Computed values

Within rev-vdW-DF2, VSCl (C2/m) (-1.6% axial strain in the [010] direction) is found to have a mean atomic volume of 18 Å3/atom.
MgTi2C (R3m) was studied in HSE06, where its mean atomic volume equals 15 Å3/atom.
KZn4As3 (P4/mmm) was studied in r2SCAN, where its mean atomic volume equals 22 Å3/atom.
Within PBEsol, AgLaPt2Al2 (P-3m1) is found to have a mean atomic volume of 19 Å3/atom.
fluorite-type SiO2 was studied in r²SCAN-L, where its mean atomic volume equals 8 Å3/atom. As measured, SiO2 (P3221) has a volume of 12.55 Å³/atom (diffraction).
MgTl2CdF6 (P4/mmm) (under 12 GPa) was studied in HSE06, where its mean atomic volume equals 14 Å3/atom.
BaPbTa2Se6 (P4/mmm) was studied in vdW-DF3-opt1, where its mean atomic volume equals 25 Å3/atom.
Within SCC-DFTB (tight binding), hexagonal diamond Si (P63/mmc) (-3.6% biaxial strain in the (11-20) plane) is found to have a mean atomic volume of 19 Å3/atom. As measured, unstrained Si (Fd-3m) has a volume of 20.02 Å³/atom (298 K, diffraction).